Computed values

compound & space group & case & theory & remark & result & lab value \\
\hline
SbSiTe3 & R-3 & - & hybrid DFT (HSE06) & - & theoretical electronic band gap 0.76 eV & band gap = 0.6 eV (powder, optical absorption edge) \\
Mg4Rh7As6 & Im-3m & - & DFT (r2SCAN) & - & shear elastic modulus 70 GPa; elastic modulus 182 GPa & - \\
GaAl3N4 & Pm, no. 6 & - & at 0 K, r2SCAN & - & max. clamped EO coefficient r_ij 1.78 pm/V; maximum ratio of clamped n³r to the dielectric constant in the field direction 1.87 pm/V; maximum clamped electro-optic figure of merit n³r 17.5 pm/V & - \\
Sm3WO6Cl3 & P6_3/m, no. 176 & (21-30) facet & DFT (r2SCAN) & perhaps lowered by a distortion & surface energy σ 0.62 J/m^2 & - \\